DFT results

| Crystal | Symmetry | Case | experiment | Method | Calculated band gap E_g [eV] |
|---|---|---|---|---|---|
| Pb₂TiSnO₆ | I4mm | (001) biaxial strain, ε = +0.8% | - | r2SCAN | 2.9 |
| Hf₃Si₃N₈ | R3 | - | - | PBEsol | 2.7 |
| Pb₂SiSe₄ | P2₁/c | (001) biaxial strain, ε = +0.75% | - | HSE06@PBE | 2.1 |
| wurtzite AlN | P63mc | - | band gap = 6.28 eV | LDA | 4.4 |
| SnSSe | P-3m1 | - | SnSSe (alloy, P-3m1): band gap = 1.59 eV (nanostructure, diffuse reflectance) | PBE+D3(BJ) | 0.0 |
| Mo₂S₃Se | P3̄m1 | - | Mo2S3Se (alloy, P63/mmc): optical gap = 1.79 eV (1 layer, photoluminescence) | PBE | 0.5 |
| Ga8SeS7 | P3m1 | at 1 GPa | - | PBE+D3(BJ) | 1.4 |
| Fe3SO6 | R3 | - | - | HSEsol | 0.0 |